| compound | space group | case | functional | remark | result | experiment |
|---|---|---|---|---|---|---|
| third transition state in the aqueous cleavage of the Si-Si bond of Si(GeH3)(SiH3)(OH)-SiH3 (a cluster model of SiGe) by F⁻ | - | 3 further explicit waters, etchant at 1 mol/L, associative path; at this point: H transfer | ωB97M-V/SMD//B3LYP-D4 | - | net atomic charge of the silicon centre from intrinsic atomic orbitals 1.14 e; IAO charge on the leaving Si -0.08 e | - |
| dissociation step *CC(O)O → *CO₂ + *C on the (211) facet of Rh | - | - | harmonic transition-state theory on optB88-vdW//rev-vdW-DF2 | the same calculation in rev-vdW-DF2 missed its lab check on barriers | log10 k_fwd (s⁻¹) at 200 °C 4.9; log10 k_fwd (s⁻¹) at 300 °C 6.5; log10 k_fwd (s⁻¹) at 400 °C 7.7; log10 of the backward rate constant in site⁻¹ s⁻¹ at 300 °C and unit coverages 4.3 | - |
| gas-phase reaction F2 → 2 F | - | - | optB88-vdW//PBE0-D3(BJ) | not checked against measurements | Δ_rH(298 K) 206.1 kJ/mol | - |
| TiSi₂ | Fddd, no. 70 | B at an interstitial site (Bᵢ), B₂H₆/H₂ atmosphere at 1 bar per gas, in the absence of compound formation | PBEsol on rescaled r2SCAN geometries | not checked against measurements; beyond the dilute limit, so only a formal value | log10 of the boron solubility (atoms per host atom) at 100 °C -1.5; log10 of the boron solubility (atoms per host atom) at 400 °C 1.4; log10 of the boron solubility (atoms per host atom) at 800 °C 2.8 | - |
| CHC adsorbed on Ru(0001) already carrying 9.8 O adatoms per square nanometre | - | 1.02 nm² of surface per periodic cell | optB88-vdW//rev-vdW-DF2 | the same calculation in rev-vdW-DF2 missed its lab check on clean surfaces | formation energy w.r.t. CH₄(g) + H₂(g) 3.27 eV; change in E_ads with respect to the pristine surface (positive = less strongly bound) 1.31 eV | - |
| gas-phase reaction RuO2 → RuO + O | - | - | RPBE//PBE0-D3(BJ) | not checked against measurements; spin-orbit coupling is treated only roughly | Δ_rH(298 K) 554.6 kJ/mol | - |
| a free-standing (001) film of 6 cation layers cut from polar orthorhombic (Pca21) ZrO2 | - | polar axis c, with 4 H2O taken up on each face and 1 × (H⁺ taken off on the positive face and H⁺ added on the negative face) per 27 Å² cell | r2SCAN on r2SCAN+rVV10 geometries | not checked against measurements | E_surf (mean of both faces, relative to the crystal and free H2O at 0 K) -0.97 J/m2; total energy referenced to the bulk monoclinic (P21/c) crystal and isolated H₂O molecules at T = 0 K -219.6 meV per cation; E(parent bulk) − E(monoclinic P21/c bulk) 50.0 meV per cation | - |
| monoclinic HfO₂ | P2₁/c, no. 14 | Sr at the Hf position (SrHf), net spin moment: 2 μB for charge +2, 1 μB for charge +1, metastable defect configuration for charge +2 | DFT-r2SCAN | one charge would lose its carrier to a band; depends on the cell's size; the host also self-traps holes; such energies were too low in their lab check | vertical excitation energy from the VBM to the defect level, initial charge state +2 0.15 eV | - |
| gaseous GaBr3(NCMe) | - | name: (acetonitrile)tribromogallium | B2GP-PLYP-D3(BJ)//ωB97X-D3(BJ) | not checked against measurements | vertical ionization potential 9.64 eV; IE_ad 9.13 eV; AEA (anion consists of loosely bound fragments) 1.58 eV; anion vertical detachment energy (anion consists of loosely bound fragments) 3.57 eV | - |
| the reaction IrCl3* + SiI3* → IrCl2* + SiClI3* on Si-terminated IrSi(011) (axes b < a < c) | - | - | r2SCAN+rVV10//rev-vdW-DF2 | this method puts whole depositions too far uphill; a bond is so stretched that an adsorbate may be little more than its pieces | reaction energy with each species adsorbed separately 1.02 eV | - |
| clean TiN(100) | - | reaction Ru(C6H6)(chd) → Ru(chd)* + C6H6* (Ru(C6H6)(chd) = (benzene)(1,3-cyclohexadiene)ruthenium) at a full inhibitor layer of butanethiol (bound by BuSH → C4H9S* + ½ H2; 5.6 per nm²), 10 Pa gas pressure, 1.78 nm² cell | transition-state theory on optB88-vdW//r2SCAN+rVV10 | not checked against measurements; from a constrained structure, not a true saddle; its electronic state is in doubt; the final products' energy is unknown; the inhibitors move aside, over an unknown barrier; the reference layer relaxed to a lower form; with estimated vibrations | log10 of the net rate per site in s⁻¹ at 150 °C, ignoring competing reactions -71.3; log10 of the net rate per site in s⁻¹ at 250 °C, ignoring competing reactions -57.8; log10 of the net rate per site in s⁻¹ at 350 °C, ignoring competing reactions -48.7 | - |
| polar dissociation of an isolated InCl₃(CO) molecule to InCl₂(CO)⁺ and Cl⁻ by electron impact | - | - | PBE0-D3(BJ)//ωB97X-D3(BJ) | not checked against measurements | thermochemical threshold E_th(0 K) 7.86 eV | - |
| gas-phase DEA channel B(OH)₃ + e⁻ → B(OH)₂ + OH⁻ | - | - | B2GP-PLYP-D3(BJ)//ωB97X-D3(BJ) | not checked against measurements | thermochemical threshold E_th(0 K) 4.49 eV | - |
| isolated system of one neutral silicon atom and one neutral rhodium atom | - | lowest-energy electronic solution found, vs. two non-interacting atoms | scalar-relativistic PBE0 | not checked against measurements | two-body interaction energy at 0.5 Å separation 1177.0 eV; two-body interaction energy at 0.6 Å separation 671.6 eV; two-body interaction energy at 0.7 Å separation 406.7 eV; two-body interaction energy at 0.8 Å separation 253.6 eV; two-body interaction energy at 0.9 Å separation 158.1 eV; two-body interaction energy at 1 Å separation 96.35 eV | - |
| gas-phase ion-pair formation e⁻ + Me2CO → CH3C(O)CH2⁺ (rearranged) + H⁻ + e⁻ | - | parent molecule: acetone | r2SCAN-D4//ωB97X-D3(BJ) | not checked against measurements | thermochemical threshold E_th(0 K) 10.15 eV | - |
| amorphous In-Ga-Zn oxide (In:Ga:Zn = 4:1:1) | - | nearest metal to an H on metal at interstitial H (charge -1) | LAK ΔSCF on r2SCAN geometries | not checked against measurements; a learned potential made the glass; without the cell's charged background, about 0.2 eV higher per unit of positive charge; some sites include a lasting rearrangement of the glass; most sites probably have a lower form | mean Zn 2p core-level binding-energy shift over 5 Zn sites (relative to the Zn mean in the defect-free film) -0.01 eV; Zn 2p binding energy minus its mean value in the defect-free film (minimum over 5 Zn sites) -0.15 eV; highest zinc 2p binding-energy shift among the 5 sites occupied by zinc, with that element's mean in the defect-free film taken as zero 0.09 eV | - |
| otherwise H-covered Si(110) | - | band of the umbrella of SiH3 bonded to Ge (2 modes per cell) at the reacting site after the step Si2H6(g) → SiH3* + SiH3* (at two bonded surface atoms (bare Ge and bare Ge)), 1.3 nm² cell | r2SCAN+rVV10 | the product may have lower forms | harmonic vibrational frequency (intensity-weighted average) 860 cm-1; harmonic frequency with H replaced by D 635 cm-1 | - |
| polar orthorhombic (Pca21) ZrO₂ with Nd on 6.25% of the cation sites and compensating vacancies on 1.56% of the O sites | - | zero external stress, one Zr₃₀Nd₂O₆₃ SQS supercell, one domain, index 1 for the long axis and 3 for the polar axis, pointing along P relative to fluorite | DFT-r2SCAN | not checked against measurements | stress-form piezoelectric constant (e33) -1.51 C m⁻²; stress-form piezoelectric constant (e31) -1.79 C m⁻²; stress-form piezoelectric constant (e32) -1.89 C m⁻²; stress-form piezoelectric constant (e15) -0.31 C m⁻²; stress-form piezoelectric constant (e24) 0.69 C m⁻² | - |
| gaseous GaMe(NH3) | - | name: ammine(methyl)gallium | ωB97X-D3(BJ) | - | ZPVE 1.940 eV | - |
| Mo₃Si | Pm3̄n, no. 223 | - | DFT-r2SCAN | - | enthalpy of formation -0.33 eV/atom | formation enthalpy = -118.4 kJ/mol (298 K, thermochemical tables) |
| non-crystalline SiC hydrogenated to 42 at.% H (cell formula Si₄₀C₄₄H₆₀) | - | one H2O molecule, solute at rest in its lowest-energy site in one amorphous cell, centred 2.94 Å from the nearest atom of the solute-free host, minimum solute–host separation r(H–H) = 2.05 Å | r2SCAN+rVV10 | the glass is a bond-switching model | highest harmonic frequency of the guest (host atoms fixed) 3810 cm-1; 2nd highest guest harmonic frequency in the frozen-host approximation 3710 cm-1; 3rd highest harmonic vibrational wavenumber of the guest in the rigid glass 1600 cm-1; 4th highest guest harmonic frequency in the frozen-host approximation 280 cm-1; 5th highest guest harmonic frequency in the frozen-host approximation 210 cm-1; 6th highest guest harmonic frequency in the frozen-host approximation 170 cm-1 | - |
| gas-phase dissociative ionization e⁻ + B(allyl)Cl2 → B(allyl)Cl⁺ + Cl + 2 e⁻ | - | - | B2GP-PLYP-D3(BJ)//ωB97X-D3(BJ) | not checked against measurements | thermochemical threshold E_th(0 K) 11.74 eV | - |
| bare W(110) | - | reaction [C5H14NSi]* + Hf(NMe2)4 → NMe2* + [C5H14NSi]Hf(NMe2)3* (Hf(NMe2)4 = tetrakis(dimethylamido)hafnium) at a full inhibitor layer of (dimethylamino)trimethylsilane (bound by SiMe3(NMe2) → SiC5H14N* + ½ H2; 2.0 per nm²), 1.48 nm² cell, gas at 10 Pa | transition-state theory on optB88-vdW//r2SCAN+rVV10 | not checked against measurements; the product can fall back, so it assumes a further step that takes 1 s; with estimated vibrations | log10 of the net rate per site in s⁻¹ at 150 °C, ignoring competing reactions -25.9; log10 of the net rate per site in s⁻¹ at 250 °C, ignoring competing reactions -22.3; log10 of the net rate per site in s⁻¹ at 350 °C, ignoring competing reactions -20.0 | - |
| amorphous mixed oxide of indium, gallium and zinc in the atomic proportions 1:4:1 | - | Ga atom (with a share of the trapped electrons; neighbours O at 1.86, 1.88 and 1.90 Å; nearest metal Ga at 2.52 Å; 1.61 Å from the defect) at an O vacancy (charge 0; the missing O was bonded to 3 Ga; nearest metals Ga at 1.6 Å, Ga at 1.7 Å, Ga at 2.4 Å, Ga at 2.8 Å and Ga at 3.2 Å) | DFT-r2SCAN | such values missed their lab check; a learned potential made the glass | quadrupole interaction constant C_Q of the ⁷¹Ga nucleus 15.8 MHz; η (EFG) 0.46 | - |
| amorphous In-Ga-Zn oxide (In:Ga:Zn = 2:1:1) | - | O atom (bonded to 1 In and 3 Zn; 3.09 Å from the defect) at an O vacancy holding one H (charge +1; as H on metal; the missing O was bonded to 3 In and 1 Zn; nearest metals Zn at 1.9 Å, In at 2.2 Å, In at 2.4 Å, In at 2.6 Å and In at 3.5 Å) | LAK on r2SCAN geometries | such values missed their lab check; a learned potential made the glass | oxygen-17 quadrupolar coupling C_Q -2.97 MHz | - |
| wurtzite-type AlN with dysprosium substituted on 8.33% of the cation sites | - | no applied stress, one SQS realization with cell contents Al₄₄Dy₄N₄₈ | DFT-HSE06 | the same calculation in r2SCAN+rVV10 missed its lab check | kt2 (electromechanical coupling) 8.7 % | - |
| polar Pca2₁ phase of ZrO₂ with 3.12 cat.% Y and 3.12 cat.% V | - | zero external stress, one Zr₃₀YVO₆₄ SQS supercell, one domain, index 1 for the long axis and 3 for the polar axis, pointing along P relative to fluorite | DFT-HSE06 | not checked against measurements | piezoelectric strain coefficient d33 -1.8 pm/V; piezoelectric strain coefficient d31 -6.9 pm/V; piezoelectric strain coefficient d32 -2.3 pm/V; piezoelectric strain coefficient d15 -7.9 pm/V; piezoelectric strain coefficient d24 8.0 pm/V; thin-film piezoelectric coefficient d33,f along c, substrate-clamped -4.02 pm/V | - |
| gaseous Sn(OEt) | - | name: ethoxotin | ωB97M-V//ωB97X-D3(BJ) | - | Sn 5p weight in the excess-electron MO of the relaxed anion 93 %; O 2p weight in the excess-electron MO of the relaxed anion 5 %; rms radius of the added electron's orbital at the anion equilibrium geometry 2.2 Å | - |
| isolated system of one neutral tin atom and one neutral rhenium atom | - | lowest-energy electronic solution found, vs. two non-interacting atoms | scalar-relativistic LDA | not checked against measurements | two-body interaction energy at 0.9 Å separation 449.4 eV; two-body interaction energy at 1 Å separation 282.6 eV | - |
| clean Mo(110) | - | Mo(CO)6 adsorbed on a full inhibitor layer of aniline (bound by aniline → C6H6N* + ½ H2; 2.6 per nm²), cell footprint 1.54 nm² | rev-vdW-DF2//r2SCAN+rVV10 | not checked against measurements | adsorption energy for molecular (undissociated) adsorption, negative if favorable -0.42 eV | - |
| organosilicate glass (SiCOH) with one methyl group to each Si (modelled as Si22C22O33H66) | - | reaction Si-CH3 + NH3 → Si-NH2 + CH4 of one molecule with one Si-CH3 bond, at one 1.84 Å bond picked for a low transition state, with the attacked Si bonded to 3 O and 1 C, and the leaving C to 3 H and 1 Si at angles of 110°, 111° and 113° to the bond | transition-state theory on r2SCAN+rVV10 | not checked against measurements; the glass is a bond-switching model; no tunnelling or back reaction | log10 of the frequency factor in s⁻¹ at 25 °C, zero-point term included 14.0; log10 of the rate constant in s⁻¹ from the pre-reaction complex at 400 °C -2.8; common logarithm of the rate per bond in s⁻¹ at sorption equilibrium with 1 bar of gas at 400 °C -8.8; log10 of the frequency factor in s⁻¹ at 400 °C, zero-point term included 12.8; log10 of the rate constant in s⁻¹ from the pre-reaction complex at 900 °C 3.5; common logarithm of the rate per bond in s⁻¹ at sorption equilibrium with 1 bar of gas at 900 °C -2.5 | - |
| amorphous mixed oxide of indium, gallium and zinc in the atomic proportions 5:1:3 | - | O atom (bonded to 2 In and 1 Ga at 1.82 to 2.18 Å), pristine structure from quench run 3 | LAK on r2SCAN geometries | such values missed their lab check; a learned potential made the glass | oxygen-17 quadrupolar coupling C_Q 5.06 MHz | - |